Simulation summary

Within DFT-LDA, MgTe [F-43m] (+2.4% uniaxial strain along [001]) is found to have a calculated E_g of 2.12 eV. Measurements on unstrained MgTe (F-43m) find a band gap of 3.5 eV (quoted in the Experimental column of Table 1). PtIn4 [Pm-3m] (constrained to the CoIn4 lattice) was studied in HSEsol, where its calculated E_g equals 0.00 eV.